Computed values

formula & symmetry & system & measured & method & remark & result \\
\hline
Sc3InY2N6 & P3m1 & - & - & evGW0@PBEsol & - & calculated E_gap 1.20 eV \\
AgGaAl5 & P4/mmm & - & - & MACE-MPA-0 (machine-learned potential) & - & bulk elastic modulus 71 GPa \\
stannite Cu2HgSnTe4 & - & - & - & vdW-DF2 & - & atomic volume 34.7 Å³/atom \\
BClBrI & P21/m & - & - & r²SCAN+D3(BJ) & - & atomic volume 32.8 Å³/atom \\
Ba2CoAgC & P4/mmm & at 1.5 GPa & - & vdW-DF2 & without LO-TO splitting & highest optical phonon frequency at Γ 589 1/cm \\
PbCdSTe & R3m & - & - & LDA & - & electron band mass 0.14 m₀ \\
MgY4Se7 & Cm & +2% uniaxial strain along [010] & - & r2SCAN & - & direction-averaged n(0) 2.676 \\
PbSnSe2 & P4/mmm & +1.6% biaxial strain in the (001) plane & - & BEEF-vdW & without LO-TO splitting & highest optical phonon frequency at Γ 86 1/cm \\
NbO & Pm-3m & at 10 GPa & NbO (Pm-3m) at ambient pressure: volume 12.44 Å³/atom (diffraction) & PBEsol & - & atomic volume 11.8 Å³/atom \\
Li2GaAlSe4 & I-42m & - & - & r2SCAN & - & softest optical mode frequency at q = 0 (negative if unstable) 85.77 1/cm \\
CdMg2S2Se & R3m & at 8 GPa & - & OFR2 & - & atomic volume 21.6 Å³/atom \\
Ti4WC4 & I4/m & - & - & PBEsol & - & mean density of states in a window of roughly ±0.2 eV centred on E_F 0.429 states/eV per atom; G_Hill 157.9 GPa; modulus of elasticity (Hill average) 389.2 GPa; c11 514.4 GPa; c12 97.26 GPa; c13 129.0 GPa \\
BaLa2SnO6 & R3 & +3% uniaxial strain along [0001] & - & HSE06 & - & calculated direct gap E_g,dir 4.944 eV \\
KLaS2 & R-3m & -1.5% uniaxial strain along [1-100] & - & PBEsol+D3 & - & strain energy 1.295 meV atom⁻¹; uniaxial stress (tension positive) -0.985 GPa \\
LiCdBO3 & P-1 & - & volume 10.99 Å³/atom (diffraction) & MACE-MPA-0+D3(BJ) (machine-learned potential) & - & atomic volume 11.2 Å³/atom \\
MoCo & P4/mmm & -2% biaxial strain in the (001) plane & - & BEEF-vdW & - & mean density of states in a window of roughly ±0.2 eV centred on E_F 0.656 states/eV per atom; mean Fermi velocity ⟨v_F⟩ 5.429 10⁵ m/s; strain energy 15.04 meV atom⁻¹; mean in-plane stress (negative in compression) -9.343 GPa \\